Calculated properties

MACE-MPA-0 (machine-learned potential) run on zinc-blende gallium antimonide [F-43m, no. 216] (remark: without LO-TO splitting) finished: highest zone-center phonon = 199 cm-1 [lab value: highest zone-centre phonon = 226 cm⁻¹ (by Raman scattering, on a bulk sample)]
r²SCAN run on ordered GeS0.25Se0.25Te0.5, 2D form (remark: doubtful) finished: electron effective mass = 0.19 m_e
r2SCAN+rVV10 run on ordered MoS0.5Te1.5 [Imm2, no. 44], -0.5% biaxial strain in the (010) plane finished: lattice constant a = 3.426 Å, lattice constant b = 28.36 Å, lattice constant c = 5.908 Å, density = 7.021 g/cm³, mean distance to the nearest neighbour = 2.614 Å, shortest distance from Te to its first shell of neighbours = 2.697 Å
SCAN run on In3AlGa2Sb6 [P31m, no. 157] finished: volume = 31.8 Å³/atom
HSE06@PBE run on GeSb2Te4, sheet finished: ionization potential = 4.85 eV
PBE run on SnZnTeSe [R3m] finished: density = 5.602 g/cm³, mean distance to the nearest neighbour = 2.738 Å, lattice constant a = 4.235 Å, lattice constant c = 44.74 Å, mean distance from the Zn site to its 3 nearest neighbours = 2.546 Å
PBEsol run on Ba2VTaO6 [P4/mmm, no. 123] finished: density = 7.667 g/cm³, mean distance to the nearest neighbour = 2.150 Å, lattice constant a = 4.020 Å, lattice constant c = 8.076 Å, mean distance from the Ta site to its 6 nearest neighbours = 2.001 Å
PBEsol run on SiO2 (silica) [Ima2, no. 46] finished: computed smallest direct gap = 5.923 eV [lab value: SiO2 (P42/mnm): optical gap = 8.75 eV (single crystal, 290 K, optical absorption threshold)]